| Compound | Space group | Case | Theory | Result | expt. |
|---|---|---|---|---|---|
| orthorhombic CoAuGe₂ | Pmn2₁ | (100) surface plane, film thickness 5.5 Å | PBE | density of states within about 0.2 eV of the Fermi level 0.595 states/eV per atom | - |
| C14 Laves phase TaCo₂ | - | (101̄0) surface plane, film thickness 8.3 Å | r2SCAN+rVV10 | density of states within about 0.2 eV of the Fermi level 1.223 states/eV per atom; spin polarisation near the Fermi level -33.01 %; largest spin moment on one atom 1.750 μB | - |
| orthorhombic PtPdGeSi | Pmn2₁ | (100) surface plane, film thickness 7.1 Å | r²SCAN | density of states within about 0.2 eV of the Fermi level 0.372 states/eV per atom | - |
| rhombohedral TaCu | R3̄m | - | PBEsol | density of states within about 0.2 eV of the Fermi level 0.757 states/eV per atom; mean Fermi velocity 5.410 10⁵ m/s | - |
| FeCl2 | R-3m | - | LDA (VWN) | density of states within about 0.2 eV of the Fermi level 0.833 states/eV per atom; mean Fermi velocity 1.377 10⁵ m/s; spin polarisation near the Fermi level -100 %; largest spin moment on one atom 3.491 μB | ordered moment = 4.5 μB (for Fe, neutron diffraction) |
| orthorhombic Sc₃CoC₄ | Immm | (010) surface plane, film thickness 4.3 Å | PBEsol | density of states within about 0.2 eV of the Fermi level 0.554 states/eV per atom | - |
| Sc2Co | I4/mcm | (101) surface, 10.5 Å film | PBE | density of states within about 0.2 eV of the Fermi level 1.230 states/eV per atom | - |
| L12 FePd₃ | - | (111) surface plane, film thickness 9.0 Å | LDA (VWN) | density of states within about 0.2 eV of the Fermi level 0.944 states/eV per atom; spin polarisation near the Fermi level -49.33 %; largest spin moment on one atom 3.283 μB | - |